Computed values

We ran PBE on LaAl₄ (I4/mmm) (on the lattice of SrAl4) and found that its c-axis resistivity–mean free path product is 10.90 10⁻¹⁶ Ω m². When In₄N₃Cl₃ (Cm) (-0.5% biaxial strain in the (001) plane) is calculated with HSE06@PBE (remark: doubtful: the step to a band edge, which was taken from another method's bands, may not hold here), the calculated min. direct gap is 0.627 eV. When MgCdTe2 (I-42d) is calculated with PBEsol, the average volume per atom is 33.8 Å^3/atom. We ran r2SCAN on CrSi₂ (P6₄22) (+2.4% uniaxial strain along [0001]) (remark: without LO-TO splitting) and found that its highest Γ-point phonon frequency is 476 cm^-1. When unstrained CrSi2 (P6422) is measured, the highest zone-centre phonon is 456 cm⁻¹ (single crystal, 295 K, circularly polarised Raman). When MnHgSe₂ (R3m) is calculated with PBEsol (remark: not the ground state), the net spin moment is 1.25 μB per atom. When CrNbF₆ (I4/mmm) (+4.5% biaxial strain in the (001) plane, other dimensions held) is calculated with r2SCAN, the max. atomic spin moment ms is 3.764 Bohr magnetons, the energy difference ΔE with respect to the unstrained lattice is 45.36 meV per atom and the average in-plane stress (tensile positive) is 8.831 GPa. When B2 MgAg (Pm-3m) (+1.5% biaxial strain in the (111) plane) is calculated with EAM (force field) (remark: without LO-TO splitting), the highest Γ-point phonon frequency is 243 cm^-1. When Fe₂Pd (P3̄m1) (on the lattice of Fe2Ni) is calculated with PBEsol, the net spin moment is 0.39 μB per atom. When WMo₂ (Fmmm) (+2% uniaxial strain along [001], other dimensions held) is calculated with LDA, the near-Fermi-level density of states (DOS, window half-width ≈ 0.2 eV) is 0.555 states/eV per atom and the Fermi velocity averaged over the Fermi surface is 7.674 10⁵ m/s. When sinoite (Si₂N₂O) (+2% uniaxial strain along [100], other dimensions held) is calculated with SCAN, the hole conductivity effective mass (directional harmonic mean) is 1.984 mₑ. When RbAuO2 (Cmcm) is calculated with GLLB-SC, the calculated VBM–CBM gap is 3.07 eV. We ran PBE on Ta₃Mn₈Al (P3m1) and found that its formation energy from the elements is -0.23 eV atom⁻¹. We ran PET-OMAD-S (machine-learned potential) on Hf₂ZrTiO₈ (P4̄2m) (-0.5% biaxial strain in the (001) plane) and found that its average volume per atom is 10.5 Å^3/atom. We ran PBE+U on EuCuAl₄ (Cmcm) and found that its a-axis length is 4.191 Å, its unit-cell parameter b is 15.82 Å and its cell length c is 6.795 Å. We ran HSE06 on HfSiO4 (Cmmm) (+1.2% biaxial strain in the (001) plane) and found that its calculated min. direct gap is 3.356 eV. When a nanosheet of RuFeCl₆ is calculated with PBEsol, the max. atomic spin moment ms is 3.655 Bohr magnetons.